First-principles data

Ti2N2FBr, two-dimensional structure, strained +0.5% along both in-plane axes by PBEsol => minimum optical phonon frequency ω_min at the Γ point (imaginary modes negative) -146.3 cm-1
Al4PAs2Sb in Pm, No. 6 by PBEsol (remark: without LO-TO splitting) => ω_max(Γ) 415 cm-1
La2FeAlO6 in P4/mmm by WC (remark: doubtful) => largest on-site spin moment 2.067 Bohr magnetons
HfSSe in Cm, No. 8 by PBEsol => formation energy -1.46 eV per atom
Mo2Ta in Fmmm, No. 69, +1.5% isotropic strain within the (001) plane by EAM (force field) => volume per atom 16.5 A^3/atom
NbZr3C4 in Pm-3m, No. 221 by r2SCAN => volume per atom 12.6 A^3/atom
HfS3 (hafnium trisulfide) in P21/m, No. 11, biaxially strained by +4.5% in the (001) plane, cell otherwise fixed by PBE+D3(BJ) => mean nearest-neighbour (NN) spacing 2.343 Å, shortest center-to-vertex distance in the S coordination polyhedron 2.083 Å, longest S bond length in the first coordination shell 2.775 Å
SnSi4Ge5 in I-4m2, No. 119, -1.5% isotropic strain within the (001) plane by HSE06 (remark: doubtful: the step to a band edge, which was taken from another method's bands, may not hold here) => calculated electronic band gap 0.86 eV
WSTe in Pm, -2% uniaxial strain along [010] by PBE+D3(BJ) => average DOS within approximately ±0.4 eV of the Fermi level 0.317 states/eV per atom, strain energy 3.884 meV atom⁻¹, axial stress under uniaxial loading (tensile positive) -2.796 GPa
rhombohedral KO3I in R3m, No. 160 by PBEsol => ρ 4.175 g/cm^3, mean nearest-neighbour (NN) spacing 2.054 Å, cell length a 6.160 Å, lattice parameter c 7.770 Å, mean radius of the first coordination shell around the oxygen site 1.839 Å; vs experiment: KO3I (P1): density = 3930 kg/m³ (305 K)
Cu in Fm-3m by PBE+D3(BJ) => average DOS within approximately ±0.2 eV of the Fermi level 0.290 states/eV per atom, average Fermi velocity 11.26 10⁵ m/s, Voigt–Reuss–Hill shear modulus 59.55 GPa, isotropic Young's modulus in the Voigt–Reuss–Hill (VRH) scheme 158.8 GPa, Hill-averaged Poisson ratio 0.333, longitudinal wave velocity of the polycrystalline aggregate 5.099 km s⁻¹; vs experiment: shear modulus = 46 GPa (99.90% pure), Young's modulus = 124 GPa (wire), Poisson's ratio = 0.36 (commercially pure), longitudinal speed of sound = 5010 m/s (298 K, rolled)
Al2GaSb3 in I-4m2, No. 119, ε_[001] = +0.5%, uniaxial by MACE-MPA-0 (machine-learned potential) => volume per atom 29.9 A^3/atom
4H-Ge in P63/mmc, -3% biaxial strain in the (10-10) plane by PET-MAD-S 1.6 (machine-learned potential) (remark: without LO-TO splitting) => ω_max(Γ) 308 cm-1; vs experiment: unstrained Ge (diamond type, Fd-3m): highest zone-centre phonon = 301 cm⁻¹ (Raman scattering)
NaLiO in P63/mmc by PBE => relative energy vs. the F-43m polymorph -78.33 meV atom⁻¹
Sn2ZrHfO8 in Pm, No. 6 by PET-OMat-S (machine-learned potential) (remark: without LO-TO splitting) => ω_max(Γ) 895 cm-1
Ni3Fe2Mn in C2/m, No. 12 by PBEsol => cell length a 12.80 Å, cell length b 2.446 Å, lattice parameter c 4.314 Å, ρ 8.931 g/cm^3, mean nearest-neighbour (NN) spacing 2.446 Å, conventional unit cell angle β 109.3 deg
Pd3Ru2Si10 in I4/mmm, No. 139 by LDA => average DOS within approximately ±0.4 eV of the Fermi level 0.318 states/eV per atom
TaNiGa2 in I4/mmm by rev-vdW-DF2 => volume per atom 14.7 A^3/atom
AgCrO2 in P2/m by SevenNet-0 (machine-learned potential) (remark: doubtful) => volume per atom 12.7 A^3/atom; vs experiment: AgCrO2 (R-3m): volume = 11.90 Å³/atom (diffraction)
Al2PAs in R3m, No. 160, +1% isotropic strain within the (0001) plane by MACE-MPA-0 (machine-learned potential) => strain energy 2.416 meV atom⁻¹, avg. in-plane stress (+ = tension) 1.746 GPa
Ru9Pt in P-6m2, at 4.5 GPa by SevenNet-l3i5 (machine-learned potential) => volume per atom 14.0 A^3/atom
Mo3Ti3C2N4 in P3m1, No. 156 by PET-MAD-S 1.6 (machine-learned potential) => minimum optical phonon frequency ω_min at the Γ point (imaginary modes negative) 93.79 cm-1
ZnMgO2 in R3m, No. 160, under 0.5 GPa by PBEsol (remark: without LO-TO splitting) => ω_max(Γ) 545 cm-1
NbYSe2Te2 in P-6m2, No. 187, under 2 GPa by LDA => average DOS within approximately ±0.2 eV of the Fermi level 0.944 states/eV per atom